First-principles data

1. BiTeCl, sheet, +1.6% uniaxial strain along a shortest lattice vector, other dimensions held: SevenNet-0 (machine-learned potential) lowest zone-center optical phonon frequency (negative if imaginary) 53.89 cm^-1
2. ZrTa2C3 in P-3m1, +1.6% uniaxial strain along [0001]: PET-OMAD-S (machine-learned potential) V/N 12 Å^3/atom
3. NbTaSi2 in R-3m, No. 166: r²SCAN length of lattice vector a 3.633 Å, c lattice constant 17.76 Å, density 8.099 g cm⁻³, mean nearest-neighbour distance 2.565 Å
4. BiSbSeTe2 in Cm, No. 8: HSE (remark: doubtful: the step to a band edge, which was taken from another method's bands, may not hold here) calculated Eg 0.3 eV
5. SiGe3 in P3m1, No. 156: GGA-PBEsol E_f 0.0 eV per atom
6. silicon monophosphide, freestanding sheet, at the lattice parameters of GeP: HSE06@PBE calculated direct band gap 2.417 eV
7. LiNa5Se6 in P-62m, No. 189, [001] axis strained uniaxially by -1.6%: GGA-PBEsol mean strain normal to the load axis 0.382 %
8. HgZnGaSb2 in P2/m, on the lattice of HgZnGaBi2: GGA-PBE DOS within ~0.2 eV of EF 0.470 states/eV per atom
9. rock-salt copper monobromide: DFT-LDA V/N 17 Å^3/atom [lab value: CuBr (F-43m): volume = 23.09 Å³/atom (diffraction)]
10. B2NP in R3m, No. 160, +0.75% (0001) biaxial strain: GGA-PBE calculated Eg 0.4 eV
11. TiCoO2Br2, freestanding sheet, uniaxial strain εyy = -1%, y in-plane and ⊥ shortest lattice vector: GGA-PBEsol in-plane transverse strain 0.309 %
12. SrNiSi2O6 in C2/c: PET-OMat-S (machine-learned potential) bulk modulus 110 GPa